Simulation summary

Compound  Symmetry  Case  Theory  Result  expt.
LaNiC  P4_2/mmc  compare: mixture  PBEsol against the same mixture relaxed again  E(compound) − E(competing-phase mixture) in PBEsol 20 meV/atom  -
Hf3W2Si3B (10-10) surface  P6_3/mcm  -  r2SCAN  γ_surf 1.98 J m-2  -
NiIrSi (210) surface  Pnma  spin-unpolarized  r2SCAN  electron work function 5.11 eV  -
Sc2CF2  C2/m  -  r2SCAN  ρ 3.04 g/cc; formation energy with respect to competing phases 160 meV/atom; cohesive energy per atom 6.02 eV atom⁻¹  -
YMgAu4  F-43m  -  r2SCAN, with independent particles  optical constant k of the film at 193 nm 1.64; refractive index n of the film at 193 nm 1.55  -
CaPbZr2O6  Pmc21  -  r2SCAN  heat of formation -3.14 eV atom⁻¹  -
Tl3CuTiTe4  P2_12_12_1  temperature: 300  Boltzmann equation in PET-MAD, on a structure that the potential relaxed and DFT didn't  avg. phonon linewidth/frequency (300 K, BTE, ML potential) 13.68 %  -
In2Se3  P-3m1  -  r2SCAN+rVV10  K0 35 GPa  In2Se3 (beta' (monoclinic, layered), C2/m): bulk modulus = 41.7 GPa (powder, synchrotron XRD in diamond anvil cell)
MoTc4Si3 (010) surface  C2/m  -  r2SCAN  γ_surf 2.18 J m-2  -
CsNaSn2Sb2  Pm  -  r2SCAN+rVV10  ρ 4.34 g/cc; formation energy with respect to competing phases 117 meV/atom; cohesive energy per atom 2.68 eV atom⁻¹  -
MoPt2-type WPt2 (051) surface  -  -  r2SCAN  electron work function 5.35 eV  -
Ba2Pb2ZrO6  R-3  -  r2SCAN  shear modulus 13 GPa; E 34 GPa  -
Cs7Cu7O12(O2)2  P-1  -  r2SCAN+U  K0 21 GPa  -
LiCaSbSiO6  P4_2/n  -  r2SCAN  heat of formation -2.41 eV atom⁻¹  -
CaWON2  P2_1  -  r2SCAN  ρ 7.33 g/cc; formation energy with respect to competing phases -8 meV/atom; cohesive energy per atom 6.07 eV atom⁻¹  -
K3Zn7InSn6Sb10  R3c  -  HSE06  heat of formation -0.18 eV atom⁻¹  -
La2BeO4 (001) surface  P2_1/c  -  r2SCAN  γ_surf 1.02 J m-2  -
YI2 (102) surface  I4/mmm  -  r2SCAN+rVV10  γ_surf 0.28 J m-2  -
PbS5  P2_1/m  -  HSE06  theoretical minimum direct band gap 0.78 eV  -
Li2B4O7  I4_1cd  -  HSE06  theoretical E_gap 7.76 eV  optical gap = 7.3 eV (absorption edge)
Ti2Fe2Ir2ZnSi  P4mm  -  r2SCAN, harmonic  upper limit of the r2SCAN phonon spectrum 442 cm⁻¹; lowest cell-doubling phonon frequency (r2SCAN, negative if imaginary) 42 cm⁻¹; ω_upper/ω_lower of the lowest phonon gap (r2SCAN, 1 if none) 1; 1D u_rms(Zn) at 0 K (r2SCAN) 0.0372 Å; r2SCAN Zn-projected mean phonon frequency ⟨ω⟩ 203 cm⁻¹; average force constant of the Zn atoms from the r2SCAN meta-GGA 168 N/m  -
CdBe3Se4  Pmn2_1  -  r2SCAN+rVV10  total magnetic moment per atom 0.00 μB/atom  -
Ba3Be4Si4B4O21  Pmn2_1  -  r2SCAN  ρ 4.21 g/cc; cohesive energy per atom 6.48 eV atom⁻¹  -
K2CdSiTe4  I-42m  -  r2SCANh  electronic part of the relative permittivity (εel) 5.73; lowest optical phonon frequency ω_opt(Γ) 47 cm⁻¹; highest zone-centre phonon wavenumber with the longitudinal-optical (LO) correction 367 cm⁻¹  -